Simulation summary

crystal & symmetry & case & theory & remark & calculated band gap [eV] & experiment \\
\hline
tetragonal Sn$_2$Ni$_2$PdRh & P4mm & - & HSE06 & - & 0.00 & - \\
monoclinic PtPdCo$_6$Cr$_8$ & P2/m & - & PBEsol & - & 0.00 & - \\
monoclinic In$_4$N$_3$P & Cc & - & HSE06 & - & 0.00 & - \\
Ru5NiCu4 & P3m1 & - & HSEsol & - & 0.00 & - \\
WV2CrN4 & Cmmm & - & optPBE-vdW & - & 0.00 & - \\
hexagonal PF$_3$ & P6$_3$ & - & DD-r2SCANH & - & 10.76 & - \\
HfZrSn2S8 & P2/m & +6.75% shear strain between [100] and [010] & PBEsol0 & - & 1.57 & - \\
trigonal CdCrO$_6$I & P-31c & treated as non-magnetic & HSE06 & - & 0.00 & - \\
Ti6TeS & Pm & - & PBEsol & - & 0.00 & - \\
Zn2PN3 & Cmc21 & - & PBEsol & - & 2.67 & band gap = 3.7 eV (powder, diffuse reflectance) \\
BiS2 & C2/m & - & evGW0@r2SCAN & - & 1.59 & optical gap = 1.1 eV (at an unstated temperature, by UV-Vis-NIR spectroscopy) \\
Ti2ZrSe5Te & P3m1 & -1.5% biaxial strain in the (0001) plane & HSE06 & - & 0.00 & - \\
rhombohedral YMg$_2$SbO$_6$ & R3 & at the lattice parameters of Mg$_2$YBiO$_6$ & HSE06 & - & 5.08 & - \\
trigonal IrCa$_6$O & P-31m & - & PBEsol & - & 0.00 & - \\
hexagonal AlMnNb & P6$_3$/mmc & treated as non-magnetic & HISS & - & 0.00 & - \\
trigonal ordered MoReS$_{3.5}$Se$_{0.5}$ & P3m1 & - & HSE12s+SOC & - & 0.00 & - \\
C6H18BGaO & P21/c & - & optB88-vdW & doubtful: the cell isn't fully relaxed & 5.61 & - \\
monoclinic Ga$_2$ZnPo$_4$ & C2 & - & HSE06 & - & 0.75 & - \\
In3Te4 & R-3m & +6.75% shear strain between [11-20] and [0001] & LDA & - & 0.00 & - \\
trigonal CuMg$_2$ & P-3m1 & at the lattice parameters of Al$_2$Cu & LDA & - & 0.00 & unstrained CuMg2 (Fddd): band gap = 0 eV (metallic, no gap) \\
hexagonal AlIrSc & P-62m & - & HSE06 & - & 0.00 & - \\
α-quartz GeO2 & P3121 & - & HSE06 & - & 5.53 & band gap = 6.6 eV (hexagonal, quartz type) \\
Re2SSeTe2 & P3m1 & on the lattice of W2SSeTe2 & rev-vdW-DF2 & - & 0.00 & - \\
tetragonal CuBr$_2$ & I-42d & - & HSE06 & - & 0.00 & - \\